bcc Sn; GFN1-xTB (tight binding); atomic volume: 19.7 A^3/atom; vs experimental value: Sn (I41/amd): volume = 27.06 Å³/atom (298 K, diffraction)
purple plague (Al2Au); DFT-PBEsol; lowest q = 0 optical phonon frequency ν_opt (minus sign if imaginary): 230.4 1/cm
MgGeN2 (P3m1), under biaxial strain of -2.25% in the (0001) plane; PBE+D3(BJ) (remark: without LO-TO splitting); top zone-centre optical mode: 834 1/cm
Li3CrFe4O8 (C2/m); DFT-r2SCAN; largest local spin magnetic moment μ_spin: 3.980 Bohr magnetons
Ti2N2O (Cmcm), under 4 GPa pressure; DFT-PBEsol; calculated band gap: 0.00 eV
GeSb2Te4, sheet; DFT-HSE06 (remark: doubtful); CBM depth below vacuum: 4.22 eV
wurtzite CdS (P63mc), +2% uniaxial strain along [11-20]; HSE06@PBE; calculated band gap: 2.08 eV; vs experimental value: unstrained CdS (P63mc): band gap = 2.42 eV (bulk)
wurtzite BN; GW (G₀W₀@LDA); calculated band gap: 7.03 eV; vs experimental value: BN (phase not stated): band gap = 6.0 eV
ScZnAlC2 (P-4m2); revTPSS; calculated band gap: 0.50 eV
ordered NaAgSe0.25S0.25Te0.5 (I4mm), under biaxial strain of +2.4% in the (001) plane; DFT-r2SCAN; relative change in the (001) interplanar spacing: -2.083 %
CaMg4Ta (P-6m2); DFT-PBE; atomic volume: 24.3 A^3/atom
ScMn2AlC (P4/mmm), spins alternating (001) planes; DFT-PBEsol; atomic volume: 12.6 A^3/atom
Ce2NAs (P3m1); PBE0; calculated band gap: 1.74 eV
rhombohedral Al4C3 (R-3m); PET-MAD-S 1.6 (machine-learned potential); atomic volume: 11.5 A^3/atom; vs experimental value: volume = 11.42 Å³/atom (diffraction)
LaY2LuO6 (P3m1); DFT-PBEsol (remark: doubtful); formation energy from the elements: -3.61 eV atom⁻¹
L12 Ni3Mn, under biaxial strain of +1% in the (111) plane; LAK; DOS within ~0.2 eV of EF: 0.371 states/eV per atom; Fermi-surface average of vF: 4.935 10⁵ m/s; spin polarization near the Fermi level: -30.46 %; largest local spin magnetic moment μ_spin: 3.602 Bohr magnetons; vs experimental value: unstrained Ni3Mn (Pm-3m): ordered moment = 3.18 μB (for Mn, ordered alloy, average Mn moment)